DFT results

Compound	Space group	System	Theory	Remark	Result	experiment
Ti-Ag-Cu compound Ti<sub>2</sub>AgCu<sub>3</sub>	P3m1	-	optB86b-vdW	-	formation enthalpy 0.10 eV/atom	-
palladium nickel silicide PdNi<sub>3</sub>Si<sub>2</sub>	P-3m1	at 3 gigapascals	DFT-PBEsol	-	density of states within about 0.2 eV of the Fermi energy 0.545 states/eV per atom	-
NbW	Pm-3m	-	DFT-PBEsol	-	D<sub>calc</sub> 13.96 g cm⁻³; nearest-neighbor distance averaged over all atoms 2.776 angstrom; unit-cell edge length a 3.205 angstrom; shortest interatomic distance involving W 2.776 angstrom	-
D022-TiGa<sub>3</sub>	-	-	DFT-PBEsol	-	density of states within about 0.2 eV of the Fermi energy 0.356 states/eV per atom; Fermi-surface average of v<sub>F</sub> 5.576 10⁵ m/s	-
ordered Sc<sub>0.5</sub>Al<sub>0.5</sub>N	P3m1	under biaxial strain of +3% in the (0001) plane, other dimensions fixed	DFT-PBE	-	nearest-neighbor distance averaged over all atoms 1.987 angstrom; distance from aluminum to the closest atom in its first coordination shell 1.914 angstrom; longest center-to-vertex distance in the Al coordination polyhedron 2.047 angstrom	-
terbium iron carbide Tb<sub>2</sub>Fe<sub>17</sub>C	C2/m	-	DFT-PBE	-	unit-cell edge length a 9.596 angstrom; cell parameter along the b axis 8.593 angstrom; unit-cell edge length c 6.406 angstrom; lattice angle β of the conventional cell 98.80 °	-
lutetium scandium oxide	R3m	uniaxially strained by +3% along [0001]	DFT-PBEsol	-	mean atomic volume 13.0 Å³ per atom	-
NaCrTeS4	P2/m	-	PET-OMat-S (machine-learned potential)	-	mean atomic volume 23.9 Å³ per atom	-
ruthenium cobalt palladium silicide Ru<sub>2</sub>CoPdSi<sub>8</sub>	P4mm	-	MACE-MPA-0 (machine-learned potential)	-	lowest optical-branch frequency at the BZ center (negative for an imaginary mode) 77.56 cm^-1	-
VSSe	P-6m2	at the lattice parameters of NbSSe	DFT (LDA)	-	calculated band gap 0.00 eV	-
Ru-Fe compound RuFe	Pm-3m	-	DFT-r2SCAN	doubtful; without LO-TO splitting	highest-frequency Γ mode without LO–TO splitting 240 cm^-1	-
CuPt-ordered InP<sub>0.5</sub>As<sub>0.5</sub>	R3m	biaxial ε<sub>∥</sub> = -1%, (0001) plane	GFN1-xTB (tight binding)	-	strain energy 1.728 meV per atom; mean in-plane stress σ<sub>∥</sub> (positive = tensile) -1.007 GPa	-
indium aluminum oxide InAlO<sub>3</sub>	R3c	under biaxial strain of +2% in the (0001) plane, other dimensions fixed	MACE-MPA-0 (machine-learned potential)	-	strain energy 12.19 meV per atom; mean in-plane stress σ<sub>∥</sub> (positive = tensile) 8.924 GPa	-
Fe3Co2Pd	Cmmm	-	DFT-PBE	-	density of states within about 0.2 eV of the Fermi energy 0.963 states/eV per atom; spin polarization near E<sub>F</sub> -71.06 %; max. atomic spin moment m<sub>s</sub> 2.942 Bohr magnetons	-
ScAlTa2O8	Imm2	-	LAK	-	effective mass of electrons 0.99 mₑ	-
copper aluminum iodide CuAlI<sub>4</sub>	-	ultrathin sheet, biaxial in-plane strain ε = +1%	DFT-PBE	-	CBM depth below vacuum 4.23 eV	-
titanium molybdenum nitride TiMoN<sub>2</sub>	P-3m1	under biaxial strain of +1.5% in the (0001) plane, other dimensions fixed	DFT-PBEsol	doubtful	density of states within about 0.2 eV of the Fermi energy 0.295 states/eV per atom	-
ScGaSi<sub>2</sub>O<sub>7</sub>	C2	at the lattice parameters of ScInSi<sub>2</sub>O<sub>7</sub>	PBE0	-	calculated minimum vertical band gap 6.164 eV	-
TiSn3S7Se	P3m1	-2.4% uniaxial strain along [1-100]	PBE+D3(BJ)	-	unit-cell edge length a 3.558 angstrom; unit-cell edge length c 23.47 angstrom; D<sub>calc</sub> 4.497 g cm⁻³; nearest-neighbor distance averaged over all atoms 2.524 angstrom; distance from sulfur to the closest atom in its first coordination shell 2.403 angstrom; longest center-to-vertex distance in the S coordination polyhedron 2.571 angstrom	-
palladium	Fd-3m	-	DFT-PBEsol	-	mean atomic volume 15.4 Å³ per atom	Pd (Fm-3m): volume 14.75 Å³/atom (diffraction)
cubic strontium difluoride	-	under biaxial strain of +2% in the (110) plane, other dimensions fixed	DFT-PBEsol	-	static dielectric constant ε<sub>0</sub> 8.0	unstrained SrF2 (Fm-3m): static permittivity 6.465 (300 K, capacitance at 1 kHz)
Ga<sub>2</sub>AlP<sub>2</sub>Sb	P3m1	-	DFT-PBE	doubtful	elastic constant C<sub>44</sub> 33.40 GPa; Poisson's ratio from the Hill-averaged bulk and shear moduli 0.280; Vickers hardness (empirical model) 4.813 GPa; longitudinal wave velocity of the polycrystalline aggregate 5.064 km/s; isotropic aggregate V<sub>S</sub> 2.802 km/s; θ<sub>D</sub> from elastic constants 322.8 K	-
ordered Hf<sub>0.25</sub>Zr<sub>0.25</sub>Ti<sub>0.5</sub>N	Cmme	-	PW91	doubtful: it includes the strain energy of another functional's geometry	ΔE relative to the I-4m2 configuration -5.437 meV per atom	-
Pb2Cd2SeTe3	Pmmm	-	DFT-r2SCAN	-	unit-cell edge length a 4.373 angstrom; cell parameter along the b axis 6.295 angstrom; unit-cell edge length c 8.770 angstrom; D<sub>calc</sub> 7.573 g cm⁻³; nearest-neighbor distance averaged over all atoms 3.061 angstrom	-
scandium thallium sulfide ScTlS<sub>2</sub>	P6<sub>3</sub>/mmc	biaxial ε<sub>∥</sub> = +2%, (10-10) plane	PET-OMAD-S (machine-learned potential)	-	mean atomic volume 22.7 Å³ per atom	-
Cu	Fm-3m	-	DFT-r2SCAN	-	mean atomic volume 11.5 Å³ per atom	volume 11.79 Å³/atom (293 K, diffraction)
TiNbS4	Cmmm	-	DFT-PBEsol	-	electronic density of states at the Fermi level N(E<sub>F</sub>) 0.486 states/eV per atom	-
GeSi7	Pm	on the lattice of SnSi7	DFT-PBE	-	calculated minimum vertical band gap 0.793 eV	-
sodium tetrachloroindate	R-3m	-	PBEsol+D3(BJ)	-	formation enthalpy -1.35 eV/atom	-
In2O3	C2/m	+2% biaxial strain in the (100) plane	PET-OMAD-S+D3(BJ) (machine-learned potential)	-	strain energy 7.734 meV per atom; mean in-plane stress σ<sub>∥</sub> (positive = tensile) 4.671 GPa	-
PtPdGeSi	P2<sub>1</sub>/m	biaxial ε<sub>∥</sub> = +0.5%, (100) plane	optB88-vdW	-	mean atomic volume 16.5 Å³ per atom	-
ordered Mg<sub>0.25</sub>Zn<sub>0.75</sub>Se	P3m1	at the lattice parameters of MgZn<sub>3</sub>S<sub>4</sub>	HSE06@PBE	-	calculated band gap 3.02 eV	-